Calculated properties

Crystal & Space group & System & Theory & Remark & Volume [Å³ per atom] & experimental value \\
\hline
Ti₃Ru & Fm3̄m & at 5 GPa & BEEF-vdW & doubtful & 15.2 & - \\
Pb₂Cd₂SSe₃ & Cm & at 1.5 GPa & HSE06 & - & 24.8 & - \\
Zr₃AlC & Pm3̄m & +0.5% biaxial strain in the (001) plane & PBEsol & - & 18.1 & - \\
Hg3SeTe2 & I-4m2 & - & LDA & - & 30.8 & - \\
W3Mo2Ru3 & Pm & - & PBEsol & - & 14.9 & - \\
PdNi2Cu2In & P3m1 & - & LDA & - & 12.5 & - \\
MgHg₃Te₄ & R3m & - & OFR2 & - & 34.3 & - \\
laitakarite (Bi₄Se₃) & R3̄m & -1.2% uniaxial strain along [11-20] & GFN1-xTB (tight binding) & - & 27.4 & unstrained Bi4Se3 (R-3m): volume = 30.08 Å³/atom (diffraction) \\